Simulation summary

r2SCAN meta-GGA predicts that Fe<sub>3</sub>Co (P4/mmm, tetragonal) has a magnetization μ_0M (r2SCAN) of 2.50 T.
HSE06 hybrid DFT gives Sr2ScRuO6 (C2/m) a highest magnetic moment on any atom of 1.63 Bohr magnetons, a μ_0M_s of 0.00 T and an energy of the lowest non-ferromagnetic order relative to the ferromagnetic state of -40 meV per magnetic atom. Measurements on Sr2ScRuO6 (P21/c) find an ordered moment of 1.97 μB (for Ru, 3 K, neutron powder diffraction).
r2SCAN meta-GGA predicts that Sr<sub>3</sub>In<sub>2</sub>O<sub>5</sub>F<sub>2</sub> (I4/mmm, tetragonal) has a mean atomic volume of 15.4 Å³/atom.
r²SCAN+rVV10 gives ordered Cd<sub>0.8</sub>Zn<sub>0.2</sub>Se (510) (Cmc2<sub>1</sub>, orthorhombic) an ionization energy of 5.94 eV.
evGW0 predicts that cubic LaAlO3 (Pm-3m) has a calculated VBM–CBM gap of 5.63 eV. As measured, LaAlO3 (R-3c) has a band gap of 5.6 eV (single crystal, optical measurement).
r2SCAN meta-GGA predicts that Hf<sub>3</sub>RuRh<sub>4</sub> (Pbam, orthorhombic) has a modulus of rigidity (G) of 77 GPa and a Young's modulus of 205 GPa.
r²SCAN+rVV10 gives ordered Sb<sub>2</sub>Se<sub>0.75</sub>S<sub>2.25</sub> (P-1, triclinic) a density ρ of 4.91 g/cm³, an energy relative to competing phases of 4 meV per atom and a cohesive energy per atom of 3.22 eV per atom.
r2SCAN meta-GGA predicts that Mn2RuAl3 (Pmma) has a magnetization M of 0.00 Bohr magnetons per atom.
r2SCAN meta-GGA predicts that GdZnSn (P63/mmc) has a modulus of rigidity (G) of 49 GPa and a Young's modulus of 119 GPa.
r2SCAN meta-GGA predicts that Hf<sub>2</sub>NiAl<sub>8</sub> (P4/mmm, tetragonal) has a modulus of rigidity (G) of 72 GPa and a Young's modulus of 180 GPa.
r2SCAN meta-GGA gives MnGa2 (P4/mmm) an enthalpy of formation of -0.16 eV per atom.
r2SCAN meta-GGA predicts that NaI<sub>3</sub>O<sub>8</sub> (P-4, tetragonal) has a B<sub>0</sub> of 19 GPa.
r2SCAN meta-GGA gives the (010) surface of Zn3CrN4 (Pmn21) (no spin) a surface formation energy of 1.04 J/m^2.
PBEsol+DMFT at 600 K with J = 0.55 eV and a fixed double counting gives TiMo<sub>3</sub>Mn<sub>2</sub>B<sub>4</sub> (Amm2, orthorhombic) (j: 0.55, double counting: fixed, bands: pbesol, kelvin: 600) a magnetic-ion PDOS normalized to the total DOS at the poorer DMFT gap edge (0 when the gap is absent or determined by a wide band) of 0.00 %.
r²SCAN+DMFT at 600 K with a fixed double counting predicts that MnIr<sub>4</sub> (I4/m, tetragonal) (double counting: fixed, bands: r2scan, kelvin: 600) has a magnetic-ion PDOS normalized to the total DOS at the poorer DMFT gap edge (0 when the gap is absent or determined by a wide band) of 0.00 %.
r2SCAN meta-GGA gives Ga<sub>2</sub>AlN<sub>3</sub> (Cmc2<sub>1</sub>, orthorhombic) a magnetization M of 0.00 Bohr magnetons per atom.
r2SCAN meta-GGA gives MnAl<sub>3</sub> (110) (P-1, triclinic) a surface formation energy of 1.36 J/m^2.
GGA-PBEsol predicts that LiPtAl2 (Fm-3m) has an enthalpy of formation of -0.83 eV per atom.
r2SCAN meta-GGA predicts that D88 Zr<sub>5</sub>Si<sub>3</sub> has a calculated VBM–CBM gap of 0.00 eV. In experiments on Zr5Si3 (P63/mcm), the band gap is 0 eV (a metal, no gap).
r2SCAN meta-GGA predicts that Sr<sub>2</sub>BeO<sub>3</sub> (010) (C2/c, monoclinic) has a surface formation energy of 0.86 J/m^2.
r2SCAN meta-GGA predicts that Th4Ge3N2 (C2/m) has a density ρ of 8.99 g/cm³, an energy relative to competing phases of 41 meV per atom, a cohesive energy per atom of 6.24 eV per atom and an electronic density of states at the Fermi level N(E<sub>F</sub>) of 0.12 per eV per atom.
r2SCAN meta-GGA predicts that CaFeSi2O6 (C2/c) (bands: r2scan) has a frontier d-band width W of 2.75 eV, a dominant hopping parameter t for the frontier d bands of 0.188 eV and a spread in frontier d-orbital energies ε<sub>d</sub> of 2.30 eV.
the RPA on the volume (on r²SCAN's orbitals) predicts that kaolinite (Al<sub>2</sub>Si<sub>2</sub>O<sub>5</sub>(OH)<sub>4</sub>) has a RPA equilibrium volume of 9.74 Å³/atom. Measurements on it find a volume of 9.67 Å³/atom (2 K, diffraction).
r²SCAN+rVV10 gives Ag<sub>2</sub>SnF<sub>7</sub> (C2/c, monoclinic) (metal: Li, role: cathode) a V<sub>avg</sub> (vs. Li, lower cutoff 1.5 V) of 3.52 V, a specific capacity for lithium down to 1.5 V of 401 mAh/g and a volume change on Li uptake down to 1.5 V of 37 %.